Compound & Symmetry & Functional & V/N [Å³/atom] & observed \\
\hline
monoclinic BaNiAs$_{2}$O$_{7}$ & P2$_{1}$/c, no. 14 & r2SCAN+U & 15 & - \\
triclinic Bi$_{12}$RhTa$_{2}$ReO$_{28}$ & P1, no. 1 & DFT-HSE06 & 15 & - \\
rhombohedral BeCl$_{2}$ & R3m, no. 160 & r2SCAN+rVV10 & 19 & BeCl2 (Ibam): volume 22.58 Å³/atom (diffraction) \\
orthorhombic Na$_{2}$Si$_{6}$O$_{13}$ & Aea2, no. 41 & DFT-r2SCAN & 14 & - \\